[CHGNet 0.3.0+D3(BJ) (machine-learned potential)] Al3NPAs [P3m1], -1.6% isotropic strain within the (0001) plane (remark: doubtful: it relaxed to a cell whose proportions differ from the given one's by over 8%): E(ε) − E(0) = 1.251 meV atom⁻¹, mean in-plane stress σ_∥ (positive = tensile) = -0.810 GPa
[r2SCAN meta-GGA] orthorhombic molybdenum digermanide, +1% [001] uniaxial strain: cell parameter a = 6.339 angstrom, lattice parameter b = 3.452 angstrom, c = 8.664 angstrom, theoretical density = 8.450 g/cm3, avg. NN distance r_NN = 2.598 angstrom, shortest Ge–X distance (X in the first shell) = 2.539 angstrom; vs experiment: MoGe2 (Pnma): a = 6.343, b = 3.451, c = 8.582 Å (diffraction, on the paper's own axes); unstrained MoGe2 (β, MoSi2 type, I4/mmm): density 8.91 g/cm³ (X-ray)
[r2SCAN+rVV10] K2CaSiO4 [I-42m]: effective mass of electrons = 0.50 m_0
[DFT (PBEsol)] A-type Y2O3 [P-3m1], +3% shear strain between [11-20] and [0001] (remark: without LO-TO splitting): top zone-centre optical mode = 511 cm^-1; vs experiment: unstrained Y2O3 (Ia-3): highest zone-centre phonon 592 cm⁻¹ (powder, Raman)